{"compound": "LiTiCo₄Si₂", "space_group": "P4/mmm", "method": "r2SCAN meta-GGA", "remark": "doubtful: it includes the strain energy of another functional's geometry", "TiCo₂Si–LiCo₂Si mixing energy (Fm-3m endmembers as reference) [meV atom⁻¹]": 23.39}
{"compound": "Co₅Ag₃", "space_group": "Cmmm", "method": "HSE06 hybrid DFT", "remark": "doubtful: the cells may be in different spin or electronic states, so their differences needn't come from the stated change", "density of states within about 0.4 eV of the Fermi energy [states/eV per atom]": 0.242, "spin polarisation near the Fermi level [%]": -14.42}
{"compound": "SnSe₅", "space_group": "C2/m", "system": "Pb_Sn, 1 in 6", "method": "HISS", "remark": "doubtful", "calculated largest spacing between adjacent energy levels near the Fermi level [eV]": 0.755, "calculated HOMO-LUMO energy gap ΔEHL [eV]": 0.755}
{"compound": "InCr₃VTe₈", "space_group": "R3m", "system": "neutral Cr_Te (next to 2 Cr and 1 V), 26-atom cell", "method": "vdW-DF2", "density of states within about 0.4 eV of the Fermi energy [states/eV per atom]": 0.391, "spin polarisation near the Fermi level [%]": 73.17, "total spin moment per cell [Bohr magnetons]": 27.64, "maximum atom-resolved spin moment [Bohr magnetons]": 3.845}
{"compound": "Pd2In3", "space_group": "P-3m1", "system": "Sb substituting for In (11-fold site), 1 in 18", "method": "DFT-LDA", "remark": "doubtful: it includes the strain energy of another functional's geometry", "energy of substitution [eV]": 0.34}
{"compound": "Sc₃Cu₇Zn₂", "space_group": "R-3m", "method": "r2SCAN meta-GGA", "density of states within about 0.4 eV of the Fermi energy [states/eV per atom]": 0.619}
{"compound": "Ti5Ru6Sb", "space_group": "Immm", "system": "neutral Ti vacancy (site 3 of 3), 24-atom cell, from the pure elements", "method": "r2SCAN+SOC", "remark": "doubtful: it includes the strain energy of another functional's geometry", "formation energy [eV]": 3.87}
{"compound": "Y₈C₃NS₄", "space_group": "R-3m", "method": "HSE03", "density of states within about 0.4 eV of the Fermi energy [states/eV per atom]": 0.133}
{"compound": "Mg3Cd4ZnO8", "space_group": "Pmm2", "system": "F substituting for O (next to 5 Cd and 1 Zn), 6.25% F", "method": "N12", "calculated largest spacing between adjacent energy levels near the Fermi level [eV]": 0.539, "calculated HOMO-LUMO energy gap ΔEHL [eV]": 0.000}
{"compound": "CsK2Au2", "space_group": "Cmc21", "system": "(100) surface, 10.3 Å film", "method": "r2SCAN meta-GGA", "work function Φ [eV]": 2.10}
{"compound": "monoclinic zinc diarsenide", "method": "OFR2", "calculated largest spacing between adjacent energy levels near the Fermi level [eV]": 0.370, "calculated HOMO-LUMO energy gap ΔEHL [eV]": 0.370, "experimental value": "band gap = 1.05 eV (monoclinic, exciton optical spectroscopy)"}
{"compound": "Zr₂V₂Cu₃AgGa₈", "space_group": "Fmm2", "method": "r2SCAN meta-GGA", "calculated band-gap energy [eV]": 0.00}
{"compound": "HfMnCu₄Ga₂", "space_group": "P4/mmm", "method": "PBEsol+DMFT", "maximum long-time d-shell magnetic moment in the paramagnetic phase [Bohr magnetons]": 3.554, "largest equal-time local magnetic moment of any d shell [Bohr magnetons]": 3.688}
{"compound": "CaMgNi₂In₄", "space_group": "Amm2", "system": "Cd_Ca, 1 in 4", "method": "DFT (PBEsol)", "energy of substitution [eV]": 1.50}
{"compound": "VIn₁₅", "space_group": "Immm", "system": "close pair", "method": "PBEsol+DMFT", "maximum long-time d-shell magnetic moment in the paramagnetic phase [Bohr magnetons]": 3.304, "largest equal-time local magnetic moment of any d shell [Bohr magnetons]": 3.512}
{"compound": "AuZn₅(10-10)", "space_group": "P-62m", "system": "8.2 Å film", "method": "r2SCAN meta-GGA", "mean nearest-neighbour distance [Å]": 2.597, "distance between the top and bottom atomic planes of the slab [Å]": 6.672, "separation of the closest pair of atoms [Å]": 2.539}